Computed values

Calculations on SnPbO2 (space group Cmc21, #36) (+4.5% biaxial strain in the (001) plane) with rev-vdW-DF2 yield a volume of 19.1 Å³ per atom.

Calculations on YPt2 (space group Fd-3m, #227) with PET-MAD-S 1.6 (machine-learned potential) yield a volume of 18.6 Å³ per atom. Experimentally, it has a volume of 18.34 Å³/atom (diffraction).

With PBE, we obtain for Au2Al5 (space group I4/mmm, #139) (at 8 GPa) a volume of 15.6 Å³ per atom.

Calculations on elemental antimony (space group Pm-3m, #221) with PET-OMAD-S (machine-learned potential) yield a volume of 28.7 Å³ per atom. As measured, it has a volume of 31.55 Å³/atom (diffraction).

With MACE-MPA-0 (machine-learned potential), we obtain for Pt2PdNiSi4 (space group Pm, #6) a volume of 14.3 Å³ per atom.

With revTPSS, we obtain for tungsten(VI) sulfide (space group P4/ncc, #130) a volume of 26.0 Å³ per atom.

Calculations on HgTiPt2 (space group Fm-3m) with PBE yield a volume of 17.0 Å³ per atom.

With PBE, we obtain for lithium fluoride (-1% uniaxial strain along [001]) a volume of 8.3 Å³ per atom. In experiments on unstrained LiF (Fm-3m), the volume is 8.17 Å³/atom (diffraction).

Calculations on HfTi2VO8 (space group Pmmm, #47) with MACE-MPA-0 (machine-learned potential) yield a volume of 11.2 Å³ per atom.

Calculations on 4H-SiC (space group P63mc) with PBE yield a volume of 10.6 Å³ per atom. In the lab, SiC (24-layer polytype, R3m) shows a volume of 10.37 Å³/atom (diffraction).

Calculations on bismuth tellurium chloride (space group P63mc, #186) (+1.5% uniaxial strain along [0001]) with MACE-MPA-0+D3(BJ) (machine-learned potential) yield a volume of 32.9 Å³ per atom.

With PBEsol, we obtain for NaO3Cl (space group P213, #198) a volume of 14.1 Å³ per atom. As measured, NaO3Cl (P213) has a volume of 14.12 Å³/atom (diffraction).

Calculations on anatase titanium(IV) oxide (at 6 GPa) with Buckingham (force field) yield a volume of 11.0 Å³ per atom. Experiment gives TiO2 (I41/amd) at ambient pressure a volume of 11.37 Å³/atom (298 K, diffraction).

Calculations on PbCaSn2O6 (space group P4/mmm, #123) with r2SCAN yield a volume of 13.2 Å³ per atom.

Calculations on wurtzite cadmium monosulfide (space group P63mc, #186) (+1% uniaxial strain along [11-20]) with MACE-MPA-0+D3(BJ) (machine-learned potential) yield a volume of 25.4 Å³ per atom. When unstrained CdS (P63mc) is measured, the volume is 25.12 Å³/atom (diffraction).

Calculations on LiAgFeTe2 (space group C2/m, #12) with PBEsol (remark: not the ground state) yield a volume of 25.1 Å³ per atom.

With PET-MAD-S 1.6 (machine-learned potential), we obtain for C16 Zr2Ni (space group I4/mcm, #140) (-3% uniaxial strain along [100]) a volume of 18.5 Å³ per atom. Experiment gives unstrained Zr2Ni (I4/mcm) a volume of 18.47 Å³/atom (diffraction).

Calculations on CoAu (space group R-3m, #166) with AM05 yield a volume of 14.1 Å³ per atom.

With PBEsol, we obtain for tantalum monoarsenide (space group I41md, #109) a volume of 17.1 Å³ per atom.

With PBE+U, we obtain for Ba3V2P4O18 (space group P-1, #2) a volume of 14.7 Å³ per atom.

Calculations on Ti3NiSi8 (space group Pm-3m, #221) with PBEsol yield a volume of 16.2 Å³ per atom.

With rVV10, we obtain for GeGa3SbSe7 (space group P3m1, #156) a volume of 24.1 Å³ per atom.

Calculations on NbW2Mo3C6 (space group P3m1, #156) with PBE yield a volume of 10.6 Å³ per atom.

With PBE+U, we obtain for La8Fe4O17 (space group C2, #5) a volume of 14.0 Å³ per atom.